DFT results

Formula & Symmetry & System & Theory & Remark & Highest zone-center phonon frequency [cm-1] & experiment \\
\hline
In$_2$AlAs$_2$Sb & P3m1, trigonal & ε$_{biax}$ = -1.6% in the (0001) plane & MACE-MPA-0 (machine-learned potential) & without LO-TO splitting & 324 & - \\
Ge-IV & - & at p = 3 GPa & Tersoff (force field) & without LO-TO splitting & 310 & Ge (diamond, Fd-3m) at ambient pressure: highest zone-centre phonon = 300.7 cm⁻¹ (single crystal, 298 K, Raman scattering) \\
InAlO$_3$ & P6$_3$/mmc, hexagonal & with the lattice vectors of InGaO$_3$ & PBE & without LO-TO splitting & 674 & - \\
ordered In$_{0.75}$Ga$_{0.25}$As & R3m, rhombohedral & ε$_{biax}$ = +0.8% in the (0001) plane & PBEsol & without LO-TO splitting & 244 & - \\
CoVAs$_2$ & Pmn2$_1$, orthorhombic & - & MACE-MPA-0 (machine-learned potential) & without LO-TO splitting & 281 & - \\
LiNbO3-type MgSiO$_3$ & - & uniaxial [0001] strain of +3%, laterally clamped & PBE & without LO-TO splitting & 779 & unstrained MgSiO3 (R-3): highest zone-centre phonon = 802 cm⁻¹ (powder, 293 K, Raman spectroscopy) \\
B2 RuAl & Pm-3m & at 4 GPa & LDA & without LO-TO splitting & 336 & - \\
ScBN2 & R3m & on the lattice of InBN2 & PET-MAD-S 1.6 (machine-learned potential) & without LO-TO splitting & 986 & - \\
NaH & Fm-3m & - & PBE+SOC & without LO-TO splitting & 544 & highest zone-centre phonon = 500.3 cm⁻¹ (powder, zone-centre TO phonon) \\
Al6N5P & Cm & - & MACE-MPA-0 (machine-learned potential) & without LO-TO splitting & 755 & - \\
CrNi$_2$B$_3$ & Amm2, orthorhombic & - & MACE-MPA-0 (machine-learned potential) & without LO-TO splitting & 709 & - \\
Co2PBr & P-6m2 & -1% biaxial strain in the (0001) plane & PBEsol & without LO-TO splitting & 434 & - \\
CaSnGe$_2$ & P4/mmm, tetragonal & - & PET-OMAD-S (machine-learned potential) & without LO-TO splitting & 215 & - \\
V$_2$ReRu & Fm-3m, cubic & - & PBEsol & without LO-TO splitting & 247 & - \\
CaSnO$_2$S & P4/mmm, tetragonal & - & PBEsol & without LO-TO splitting & 689 & - \\
TiIn & Pm-3m & - & PBEsol & without LO-TO splitting & 218 & - \\
ordered CsBr$_{0.5}$I$_{0.5}$ & P4/mmm, tetragonal & ε$_{biax}$ = -1.5% in the (001) plane & PBE & without LO-TO splitting & 75 & - \\
FePtNi2 & Fm-3m & - & MACE-MPA-0 (machine-learned potential) & without LO-TO splitting & 201 & - \\
B1 PbTe & - & - & LDA & without LO-TO splitting & 49 & highest zone-centre phonon = 31.69 cm⁻¹ (300 K, zone-centre TO phonon) \\
Na$_3$Ag$_2$F$_5$ & R-3m, rhombohedral & - & SevenNet-l3i5 (machine-learned potential) & without LO-TO splitting & 347 & - \\
B$_2$CoNi & P4/mmm, tetragonal & - & PBE & without LO-TO splitting & 440 & - \\
CuPtMn$_2$ & F-43m, cubic & - & MACE-MPA-0 (machine-learned potential) & not the ground state; without LO-TO splitting & 204 & - \\
PbGe$_2$Se$_3$ & P-3m1, trigonal & - & PET-MAD-S 1.6 (machine-learned potential) & without LO-TO splitting & 184 & - \\
TiGeO4 & F-43m & at 1.5 GPa & r2SCAN & without LO-TO splitting & 1064 & - \\
vacancy-ordered double perovskite Cs$_2$SnI$_6$ & - & ε$_{biax}$ = -3% in the (001) plane & PET-MAD-S 1.6+D3(BJ) (machine-learned potential) & without LO-TO splitting & 170 & - \\
H$_2$FeO$_2$ & - & two-dimensional structure, biaxially strained in plane by +0.5% & PBEsol & without LO-TO splitting & 3666 & - \\
ordered Hf$_{0.5}$Ti$_{0.5}$O$_2$ & I-4m2, tetragonal & ε$_{biax}$ = -0.8% in the (001) plane & PBEsol & without LO-TO splitting & 699 & - \\
Sn2HfNbO6 & P4/mmm, no. 123 & - & PBEsol & without LO-TO splitting & 706 & - \\
ordered P$_2$Se$_{0.5}$S$_{2.5}$ & Cm, monoclinic & at p = 0.5 GPa & PBE+D3(BJ) & without LO-TO splitting & 438 & - \\
CrNbCSi & R3m & - & PET-OMat-S (machine-learned potential) & without LO-TO splitting & 640 & - \\
rock-salt AgF & - & +1.2% [001] uniaxial strain & PET-MAD-S 1.6 (machine-learned potential) & without LO-TO splitting & 208 & unstrained AgF (Fm-3m): zone-centre TO phonon = 176 cm⁻¹ (low temperature) \\
AlCu & P4/mmm, tetragonal & ε$_{biax}$ = +0.75% in the (001) plane & PBEsol & without LO-TO splitting & 259 & - \\